First-principles data

crystal  symmetry  case  functional  cell volume per atom [Å3/atom]  experiment
SiAsS  P-1  -  r²SCAN+rVV10  23.2  -
V$_{16}$Se$_{15}$I  Cm  -  r2SCAN  18.8  -
FeNiSi  Pnma  -  r²SCAN+rVV10  11.3  -
TmMnGe  P-62m  -  r2SCAN  19.1  volume = 19.01 Å³/atom (diffraction)
brannerite-type MgV2O6  C2/m  -  r2SCAN  11.2  volume = 11.28 Å³/atom (diffraction)
BiInS$_{2}$  R-3m  -  r2SCAN  26.3  -
LaZr$_{4}$S$_{8}$  R-3m  -  r2SCAN  24.3  -
h-zirconium ruthenium phosphide  P-62m  -  r2SCAN  15.2  -
Bi4SeS2  R-3m  -  r²SCAN+D4  29.4  -
Ni$_{7}$GeC$_{32}$O$_{32}$  R3  nonmagnetic calculation  r²SCAN+rVV10  16.1  -
Hf$_{2}$ZrC$_{2}$  C2/m  -  r2SCAN  15.2  -
Lu$_{2}$ZrO$_{5}$  P-1  nonmagnetic calculation  r2SCAN  13.1  -